Computed values

GFN1-xTB (tight binding) gives ordered In0.5Ga0.5P in No. 156 (+2% uniaxial strain along [0001]) a ΔE vs. the undeformed cell of 3.768 meV/atom and a uniaxial normal stress (compression negative) of 2.497 GPa. SCAN gives delta-TaN in Fm-3m (remark: doubtful) a density of states within about 0.2 eV of the Fermi energy of 0.356 states/eV per atom. DFT (PBEsol) predicts that chalcopyrite silver indium selenide (at 6 GPa) has a cell volume per atom of 25.0 Å³/atom. Measurements on AgInSe2 (I-42d) at ambient pressure find a volume of 27.00 Å³/atom (diffraction). GFN1-xTB (tight binding) predicts that NbReMo2Se8 in Imm2 (remark: doubtful: it relaxed to a cell whose proportions differ from the given one's by over 8%; without LO-TO splitting) has a maximum zone-center phonon frequency (no LO-TO splitting) of 296 1/cm. DFT (PBE) gives WCu in No. 221 a cell volume per atom of 13.9 Å³/atom. DFT-LDA gives ordered Si0.5Ge0.5 in No. 194 (remark: doubtful: it includes the strain energy of another functional's geometry) an energy relative to the P3m1 phase of 257.8 meV/atom. DFT (PBE) predicts that Nd2NiO4 in No. 139 (remark: not the ground state; doubtful) has a density of states within about 0.2 eV of the Fermi energy of 0.512 states/eV per atom and a DOS spin polarization near EF of 49.40 %. r2SCAN meta-GGA gives TaVSe5 in Cmcm (at 6 GPa) a density of states within about 0.4 eV of the Fermi energy of 0.558 states/eV per atom. MACE-MPA-0 (machine-learned potential) predicts that Al4PSb2As in No. 6 (remark: without LO-TO splitting) has a maximum zone-center phonon frequency (no LO-TO splitting) of 383 1/cm. DFT (PBEsol) predicts that SrCaHf2O6 in No. 225 (remark: without LO-TO splitting) has a maximum zone-center phonon frequency (no LO-TO splitting) of 883 1/cm. DFT (PBEsol) predicts that Ag2V3S6Te in No. 189 (+2.4% uniaxial strain along [1-100], other dimensions held) has a density of states within about 0.4 eV of the Fermi energy of 0.447 states/eV per atom, a ΔE vs. the undeformed cell of 4.662 meV/atom and a uniaxial normal stress (compression negative) of 3.682 GPa. r²SCAN0+D4 predicts that Zn3S2Se in No. 156 has a computed lowest direct bandgap of 3.444 eV.